GaPOS3 (P1); r²SCAN; V/N 21.0 Å^3/atom
KLiCdO2 (P3m1); LDA (VWN); theoretical lowest direct band-gap energy E_dir 1.152 eV
Cu2ZrCl6 (R3); LDA; hole eff. mass (directional harmonic avg.) 1.872 m₀
VPbO2 (R-3m); r2SCAN+SOC; electronic density of states near the Fermi level (within about 0.2 eV) 0.583 states/eV per atom; largest single-site spin moment (m_max) 1.731 μ_B; largest single-atom μ_orb (magnitude) 0.048 μ_B
TaGa2Al3 (P-4m2); SevenNet-0 (machine-learned potential); min. optical phonon freq. at Γ (imag. as negative) 62.13 cm-1
ordered Zr0.5Ti0.5GeSb (P4mm); PET-MAD-S 1.6 (machine-learned potential); V/N 20.0 Å^3/atom
ordered In0.375Ga0.625As (P3m1); HSE06; theoretical energy band gap 0.60 eV
NaAgF2 (R-3m); r²SCAN; conduction-band effective mass 0.98 m₀
ordered CdS0.6Se0.2Te0.2 (R3m); Stillinger-Weber (force field); min. optical phonon freq. at Γ (imag. as negative) 41.82 cm-1
Sc3HgGa2 (P4/mmm); optB88-vdW; electronic density of states near the Fermi level (within about 0.2 eV) 0.653 states/eV per atom
Cu3PTe4 (P-43m); PET-OMat-S (machine-learned potential); Hill-averaged shear modulus GH 18.51 GPa; Young's modulus (Voigt–Reuss–Hill average) 49.89 GPa; c11 72.36 GPa; c12 45.70 GPa; c44 23.06 GPa; νH 0.348
Ca2YS3 (P-3m1), -1.5% uniaxial strain along [0001]; r²SCAN; theoretical energy band gap 0.00 eV
InGa2BN4 (R3m); MACE-MPA-0 (machine-learned potential); min. optical phonon freq. at Γ (imag. as negative) 62.79 cm-1
Pb2SiS4 (P21/m); SevenNet-l3i5 (machine-learned potential); min. optical phonon freq. at Γ (imag. as negative) -58.55 cm-1
ordered In0.2Al0.8N (I-4m2); r²SCAN; E_form -1.26 eV per atom
AlPO4 (I-4); r²SCAN; lattice parameter along the a axis 5.008 angstrom; length of lattice vector c 7.387 angstrom; crystal density 2.186 g cm⁻³ [measured: a = 4.85, c = 6.6 Å (diffraction); AlPO4 (trigonal, P3121): density 2.566 g/cm³ (293 K)]
ZnPbP2 (I-42d); PET-OMAD-S (machine-learned potential) (remark: without LO-TO splitting); highest optical phonon frequency at Γ 332 cm-1
Sr2TaNbO7 (Cm), ε_biax = -4.5% in the (001) plane, all other strains zero; HSE06; theoretical energy band gap 5.90 eV
SrPt3Zn2 (P6/mmm); rMS-RPBEl (remark: doubtful: it includes the strain energy of another functional's geometry); E_form -0.72 eV per atom
TiFe (Cmmm), lattice fixed to that of MnFe; PBEsol; electronic density of states near the Fermi level (within about 0.2 eV) 1.244 states/eV per atom; DOS spin polarization near EF -20.62 %; largest single-site spin moment (m_max) 0.709 μ_B
BaSr3Si8 (R32); PET-OMAD-S (machine-learned potential); transverse elastic wave velocity in the polycrystal 2.907 km s⁻¹; θD from the mean sound velocity 337.1 K
Hg3Sn2Se4Te (R3m); r2SCAN+rVV10; V/N 25.4 Å^3/atom
Pb2CdI6 (P-31m), (0001) plane strained biaxially by -2.25%; LDA; V/N 36.9 Å^3/atom
Zr4CN3 (Pmmm); PBEsol; V/N 12.0 Å^3/atom
ordered Sn0.25Si0.75 (P-3m1), +4.5% axial strain in the [0001] direction; GFN1-xTB (tight binding); strain energy per atom 18.17 meV/atom; tension-positive uniaxial stress 5.073 GPa
D0a NbNi3, +1% axial strain in the [010] direction; PET-OMAD-S (machine-learned potential); strain energy per atom 0.953 meV/atom; tension-positive uniaxial stress 2.575 GPa
CaInP (P3m1); PBEsol; B0 45 GPa
ScInTe2 (P63/mmc); HSE06; B0 34 GPa
Pd5Pb7 (I4mm), on the lattice of Pd5Sn7; PBEsol (remark: without LO-TO splitting); highest optical phonon frequency at Γ 205 cm-1
Ti2MoPd3Ge3 (Amm2); LDA (VWN); theoretical energy band gap 0.00 eV
Ba2GeI6 (R-3m); HSE06+D3(BJ); conduction-band effective mass 0.43 m₀
Hf4Cr (I4/m); MACE-MPA-0 (machine-learned potential); E_form 0.09 eV per atom